DFT results

We ran PBEsol on TiOsCoGa (#216) and found that its formation energy is -0.5 eV/atom. In experiments on Ga2O3 (C2/m), the volume is 10.44 Å³/atom (273 K, diffraction). When beta-gallium sesquioxide (#12) is calculated with r2SCAN+D3(BJ)-ATM, the volume is 10 Å³/atom. When ScInSSe (#160) is calculated with PBEsol, the lattice constant a is 3.751 Å, the lattice constant c is 22.61 Å, the density is 4.898 g/cm³ and the mean distance to the nearest neighbour is 2.730 Å. When Li₂LaInTe₄ (#10) is calculated with r2SCAN, the formation energy is -1.1 eV/atom. When HfSeTe (#156) (+1.2% axial strain in the [11-20] direction) is calculated with r2SCAN+D3(BJ), the volume is 28 Å³/atom. We ran PBEsol on Ti₃C₂ (#164) and found that its resistivity from phonons at 300 K (in the basal plane) is 25.59 μΩ cm, its resistivity from phonons at 300 K (along c) is 66.81 μΩ cm, its electron-phonon coupling constant λ is 0.327 and its electrons' mean free path at 300 K is 6.162 nm. We ran GFN1-xTB (tight binding) on hexagonal close-packed elemental ruthenium (-3% axial strain in the [11-20] direction) (remark: without LO-TO splitting) and found that its highest zone-center phonon is 195 cm-1. When Mg2ZnSSe2 (Imm2) is calculated with GW (G₀W₀@r2SCAN), the calculated band gap is 3.9 eV.